First-principles data

CrFeSeTe (space group P3m1); vdW-DF-cx; magnetic moment per atom: 1.0 μ_B/atom
Mg₂ZnO₃ (space group P-3m1), neutral V_Zn, pure-element reservoirs, 48-atom supercell; DFT (LDA); energy of formation: 5.0 eV
thallium bismuth ditelluride, (11-20)-oriented slab, slab thickness of about 11 Å; DFT-PBEsol (remark: doubtful); E_vac − E_F: 4.3 eV
CoPt (space group C2/m); DFT-PBEsol; cell volume per atom: 13 Å3/atom; vs experiment: CoPt (P4/mmm): volume = 13.34 Å³/atom (diffraction)
AgLiH₄N₂ (space group Fdd2); revPBE; m_h* (harmonic average over directions): 1.633 m_e
Ga3AlIn2N6 (space group P31m); DFT-PBEsol; enthalpy of formation: -0.5 eV/atom
willemite-II Si3N4 (space group I-43d), Al substituting for Si, 16.7% Al; DFT-PBE; lattice constant a: 6.576 Å; ⟨d_NN⟩ (dopant site, 4-fold coordination): 1.853 Å; relative variation of the volume per atom: 3.176 %
InC (space group Fm-3m); rev-vdW-DF2; near-Fermi-level density of states (DOS, window half-width ≈ 0.4 eV): 0.514 states/eV per atom
Ga4AlP5 (space group R3m); revPBE (remark: doubtful: it includes the strain energy of another functional's geometry); enthalpy of formation: -0.4 eV/atom
zinc-blende SnGe, (110) surface, hydrogen-terminated film, 8.8 Å thick; DFT-PBEsol (remark: doubtful: it includes the strain energy of another functional's geometry); E_surf with the bulk solid and H₂ molecules as reference states: 0.421 J m-2
Nb₂VCN₂ (space group I4/mmm), neutral Nb_V, pure-element reservoirs, 30-atom supercell; r2SCAN+rVV10 (remark: doubtful: it includes the strain energy of another functional's geometry); energy of formation: 0.2 eV
HfZr₂SSe₅ (space group Cm); PET-OMAD-S+D3(BJ) (machine-learned potential); incompressibility: 44 GPa
Ge2SSe (space group Pmc21), sheet, 2 layers; HSE06@PBE; calculated lowest direct bandgap: 1.844 eV; vs experiment: bulk Ge2SSe (alloy, Pnma): smallest direct gap = 1.38 eV (polarised absorption and photoreflectance)
elemental sulfur (space group P3₁21), Sb_S, 1 out of 27; HSE06@PBE; calculated energy gap between occupied and unoccupied states: 1.645 eV; net μ_spin per cell: 1 μ_B; maximum spin magnetic moment on a single atom: 0.290 μ_B
InGaSSe (space group P6₃mc); r2SCAN+D3(BJ); m_e*: 0.15 m_e
Fe₂Co, (001)-oriented slab, approximately 12 Å thick, {110} in cubic notation, with ruthenium replacing the outermost iron; DFT-PBEsol; magnetic moment per atom: 1.5 μ_B/atom
Ta₂NbWC₄ (space group P3m1), neutral V_W, pure-element reservoirs, 32-atom supercell; MACE-MPA-0 (machine-learned potential); energy of formation: 3.1 eV
PdTiMoS₆ (space group Cm), Sb_S (site 1 of 6), 1 out of 30; PET-OMAD-S (machine-learned potential) (remark: doubtful: it includes the strain energy of another functional's geometry); energy of substitution: 0.9 eV
In₃P₂Sb (space group P2), neutral Inᵢ, pure-element reservoirs, 24-atom supercell; SCAN (remark: doubtful: it includes the strain energy of another functional's geometry); energy of formation: 2.5 eV
CsNa3O2 (space group C2/m), (100) surface, 13.4 Å film; DFT (LDA) (remark: doubtful: it includes the strain energy of another functional's geometry); surface energy γ: 0.3 J m-2
ZrTiS2Se2 (space group Pm), Cl substituting for S (next to 1 Ti and 2 Zr), 1 in 8; MACE-MPA-0 (machine-learned potential) (remark: doubtful: it includes the strain energy of another functional's geometry); energy of substitution: -0.8 eV
TiSi (space group Cmmm); DFT-PBEsol (remark: doubtful: it includes the strain energy of another functional's geometry); enthalpy of formation: -0.6 eV/atom; vs experiment: TiSi (orthorhombic, Pnma): formation enthalpy = -39.2 kcal/mol
AlBN₂, (11-20)-oriented slab, approximately 9 Å thick, {110} in cubic notation, with arsenic replacing the outermost nitrogen; HSE06@PBE; calculated lowest direct bandgap: 2.756 eV
KRb₂Au₃Sb₂ (space group R-3m), Ba_K, 1 out of 4; PET-MAD-S 1.6 (machine-learned potential); energy of substitution: -0.8 eV